Calculated properties

r2SCAN+U+rVV10 predicts that CuVBr4 in P-1 has a calculated minimum direct band gap of 0.10 eV.

DFT-HSE06 predicts that Cu2Be3Te4 in P-43m has a calculated minimum direct band gap of 1.52 eV.

r2SCAN+D4 predicts that Se2Br2·H2O in P-1 has a calculated minimum direct band gap of 1.58 eV.

DFT-HSE06 predicts that lacroixite (NaAl(PO4)F) has a calculated minimum direct band gap of 7.78 eV.

DFT-r2SCAN gives LiAgCoF6 in P42nm a calculated minimum direct band gap of 0.69 eV.

DFT-HSE06 gives KTlI2 in Amm2 a calculated minimum direct band gap of 3.26 eV.

In experiments on AlAs (F-43m), the smallest direct gap is 3.02 eV (zincblende, 300 K, earlier measurement quoted from literature) and the density is 3.73 g/cm³ (300 K). DFT-HSE06 gives cubic AlAs a calculated minimum direct band gap of 2.85 eV, a crystallographic density Dx of 3.69 g/cm3 and a signed distance to the hull of all other phases (positive above) of -615 meV atom⁻¹.

DFT-HSE06 gives Rb2OsO4 in P-62m a calculated minimum direct band gap of 2.55 eV and a crystallographic density Dx of 5.57 g/cm3.

r2SCAN+rVV10 predicts that CaY2Te4 in P-3m1 (non-spin-polarized) has a calculated minimum direct band gap of 2.07 eV.

r2SCAN+U gives double perovskite Gd2NiRuO6 a calculated minimum direct band gap of 0.60 eV.

DFT-r2SCAN gives KCO in I4/mmm a calculated minimum direct band gap of 2.87 eV.

DFT-HSE06 gives RuAt2 in Fd-3m a calculated minimum direct band gap of 1.85 eV.